DFT results

MACE-MPA-0 (machine-learned potential) run on GaAl3P3Sb (P3m1) finished: K_0 = 77 GPa
r2SCAN run on BaSiP2O8 (C2/m) (remark: doubtful) finished: reciprocal of the direction-averaged inverse hole effective mass = 2.094 mₑ
r2SCAN run on ZrGaAl2 (I4/mmm), P = 5 GPa finished: (V − V_0)/V_0 = -4.079 %
ωB97X run on boron nitride (F-43m), uniaxially strained by +2% along [001], zero transverse strain finished: calculated lowest direct bandgap = 15.64 eV; vs lab value: BN (hexagonal (layered), P63/mmc): smallest direct gap = 6.42 eV (film, 300 K, photocurrent excitation spectroscopy)
HSE06 run on Ag2HgSiTe4 (Pmn21) finished: calculated lowest direct bandgap = 0.771 eV
PBEsol run on CaSn2Pb2S5 (Imm2) (remark: doubtful: the cell and its end members may not have kept one structure) finished: energy relative to the composition-weighted average of CaPb4S5 and CaSn4S5 in their Immm forms = 2.649 meV atom⁻¹
r2SCAN+D4 run on FrCs2I3Br6 (C2/m) (remark: doubtful: it includes the strain energy of another functional's geometry) finished: formation enthalpy = -1.3 eV atom⁻¹
revTPSS run on A15 trichromium silicide, -1.2% (001) biaxial strain finished: average volume per atom = 11 Å³/atom; vs lab value: unstrained Cr3Si (Pm-3n): volume = 11.81 Å³/atom (diffraction)
DD-RSH-CAM run on CaHfSiO5 (C2/c) finished: calculated lowest direct bandgap = 8.637 eV
r2SCAN+D4 run on SrMgZn2F8 (Cmmm), +2.4% (001) biaxial strain finished: mean biaxial stress (tension positive) = 3.381 GPa
GW (G0W0@HSE06) run on SnGe3S4 (Pm) finished: calculated energy gap = 1.6 eV; vs lab value: Ge0.75Sn0.25S (Pnma): band gap = 1.4 eV (nanostructure, diffuse reflectance)
HSE06 run on L12 TiRh3, +1.5% axial strain in the [111] direction finished: calculated energy gap = 0.0 eV; vs lab value: unstrained TiRh3 (Pm-3m): band gap = 0 eV (a metal, no gap)